compound	space group	case	method	remark	E_vac − E_CBM [eV]	experiment
SnSi2Ge3	P3m1, No. 156	(11-20) face, H-capped slab of thickness 4.1 Å	r2SCAN	-	2.8	-
Ge	P43212	(001) surface, 7.0 Å film, hydrogen-capped	PBE	-	3.6	-
zinc blende BeS	F-43m, No. 216	(110) face, 15.5 Å thin film	HSE06@PBE	-	3.3	-
ZrO2	P42/nmc	(100) surface, 7.2 Å film	LDA	-	2.8	ZrO2 (phase not stated): electron affinity = 2.5 eV
NaBiO2	C2/c, No. 15	(001) face, 9.6 Å thin film	LAK	-	2.4	-
Sb2S3	Pnma, No. 62	isolated sheet, layer number N = 1	LDA	-	4.6	-
GeSi2N4	P21/m, No. 11	(010) face, 4.4 Å thin film	HSE06@PBE	-	4.9	-
LaYO3	C2/m, No. 12	(001) face, 22.9 Å thin film	vdW-DF-C09	-	1.4	-
PbSnSTe	R3m, No. 160	(11-20) face, 6.5 Å thin film	LDA	-	4.3	-
ordered Hg0.5Zn0.5S	R3m, No. 160	(11-20) face, 6.0 Å thin film	PBE	-	4.4	-
α-GeSe	Pnma, No. 62	isolated sheet, 2-layer-thick film	HSE06@PBE	-	3.4	GeSe (Pnma): electron affinity = 4.27 eV (ionisation energy less the band gap)
LiSbSe2	P21/m	(010) surface, 17.2 Å film	rev-vdW-DF2	-	4.8	-
2H-BaMnO3	P63/mmc, No. 194	(11-20) face, 5.8 Å thin film	PBE	not the ground state	3.7	-
In3P2Sb	P3m1, No. 156	(11-20) face, 6.5 Å thin film	revPBE	-	4.3	-
B1 RbF	-	(001) face, 8.4 Å thin film	PBEsol	-	0.8	-
WO2	P63/mmc, No. 194	isolated sheet, 3-layer-thick film	LDA	-	5.3	-
zinc blende GaN	-	(110) face, 11.3 Å thin film	LDA	-	4.5	GaN (P63mc): electron affinity = 4.1 eV (n-type)
zinc-blende HgSe	F-43m	(110) surface, 10.9 Å film	HSE06	-	4.8	-
ordered Sc0.8Al0.2N	I4/m, No. 87	(110) face, 19.6 Å thin film	PBEsol	-	3.1	-
ordered PbS0.25Se0.75	P4/mmm, No. 123	(110) face, 15.1 Å thin film	PBE	-	3.6	-
alpha-quartz SiO2	P3221, No. 154	(0001) face, 9.1 Å thin film	PBEsol	-	4.7	SiO2 (phase not stated): electron affinity = 0.9 eV
BaZrPCl	-	isolated sheet	HSE06	doubtful	3.2	-
WS2	P63/mmc, No. 194	isolated sheet, 3-layer-thick film	vdW-DF	-	4.3	WS2 (R3m): electron affinity = 3.62 eV (film, 1 layer, inverse photoemission with UPS)
orthorhombic BaI2	Pnma, No. 62	(001) face, 10.6 Å thin film	r2SCAN	-	2.5	-
CuPt-ordered GaAs0.5Sb0.5	R3m, No. 160	(11-20) face, 4.2 Å thin film	PBEsol	-	3.8	-
Ga3PAs2	P3m1, No. 156	(11-20) face, 7.9 Å thin film	r2SCAN+D3(BJ)	-	4.0	-
cubic BAs	-	(110) face, 11.8 Å thin film	LAK	-	4.8	-
ferroelectric LiNbO3	R3c	(11-20) surface, 7.7 Å film	PBE	-	4.3	LiNbO3 (R3c): electron affinity = 1.5 eV
Bi2Te3	R-3m, No. 166	isolated sheet, 2-layer-thick film	r2SCAN+D4	-	4.4	Bi2Te3 (R-3m): electron affinity = 5.2 eV
BiOCl	-	sheet	PBEsol	-	4.6	-
Sn3S4Se2	-	isolated sheet	HSE06	doubtful	4.7	-
ordered GaTe0.5Se0.5	P3m1, No. 156	isolated sheet, 2-layer-thick film	PBE0@PBE	doubtful	3.9	-